Calculated properties

crystal  space group  case  method  remark  result  lab value
ordered Hf$_{0.5}$Zr$_{0.5}$NBr  -  freestanding sheet, uniaxial strain of +6% in the sheet plane, transverse to the shortest primitive vector  GGA-PBEsol  -  average electron effective mass 0.63 m_e  -
Y3Sc4N7  C2/m  C2/m order with 52% unlike pairs  LAK  doubtful: it includes the strain energy of another functional's geometry  E − E(C2/m order, 48% unlike pairs) 9.003 meV atom⁻¹  -
trigonal ordered W$_{0.25}$Mo$_{0.75}$S$_{0.75}$Se$_{1.25}$  P3m1, No. 156  (0001) in-plane biaxial strain of +3%  PET-MAD-S 1.6+D3(BJ) (machine-learned potential)  -  average volume per atom 21 Å³ per atom  -
MgZnSe2  P3m1  -  GW (G0W0@PBEsol)  -  calculated bandgap energy 2.8 eV  -
PtMo2ReS8  P3m1  -  PBE+D3(BJ)  -  density 6.634 g/cm^3; mean nearest-neighbor separation 2.407 angstrom; lattice parameter a 3.189 angstrom; unit-cell edge length c 23.58 angstrom; avg. NN distance at the Pt site (6 neighbors) 2.430 angstrom  -
orthorhombic ordered Zr$_{0.5}$Hf$_{0.5}$MoSi$_{2}$  Pmm2, No. 25  -  RPBE  doubtful: it includes the strain energy of another functional's geometry  E$_{f}$ -0.3 eV atom⁻¹  -
tetragonal HgBr  I4/mmm, No. 139  -  r2SCAN+D3(BJ)  -  average volume per atom 30 Å³ per atom  volume = 30.00 Å³/atom (diffraction)
LaLiTi2O6  P4/mmm  -  MACE-MPA-0 (machine-learned potential)  -  average volume per atom 12 Å³ per atom  -
monoclinic ordered Si$_{0.25}$Ge$_{1.75}$Mo  Pm, No. 6  (001) in-plane biaxial strain of +3%  r²SCAN  -  lattice parameter a 6.510 angstrom; lattice constant b 3.543 angstrom; unit-cell edge length c 8.446 angstrom; density 7.845 g/cm^3; mean nearest-neighbor separation 2.610 angstrom; shortest Mo–neighbor distance in the first coordination shell 2.543 angstrom  -
theta-Al$_{2}$O$_{3}$  -  (001) in-plane biaxial strain of +3%  GGA-PBE  -  hole eff. mass (directional harmonic avg.) 5.491 m_e; avg. in-plane stress (+ = tension) 11.24 GPa  -
trigonal TiMoCN  P3m1, No. 156  -  GGA-PBEsol  -  E$_{f}$ -0.7 eV atom⁻¹  -
cubic Co  Fd$\bar{3}$m, No. 227  -  DFT-LDA  -  average volume per atom 11 Å³ per atom  Co (Fm-3m): volume = 11.13 Å³/atom (291 K, diffraction)